{"compound": "cubic sodium disulfide", "space_group": "Pm-3m", "system": "at a pressure of 6 GPa", "method": "DFT (LDA)", "volume [Å³ per atom]": 16.3, "experiment": "NaS (R-3m) at ambient pressure: volume 26.23 Å³/atom (diffraction)"}
{"compound": "trigonal CdZn5Se3Te3", "space_group": "P3m1", "method": "r²SCAN+rVV10", "volume [Å³ per atom]": 26.2}
{"compound": "stannite-type CZTS", "method": "PET-OMat-S (machine-learned potential)", "volume [Å³ per atom]": 20.3, "experiment": "Cu2ZnSnS4 (I-4): volume 20.02 Å³/atom (293 K, diffraction)"}
{"compound": "trigonal NbSiC2", "space_group": "P3m1", "method": "PET-MAD-S 1.6 (machine-learned potential)", "volume [Å³ per atom]": 12.2}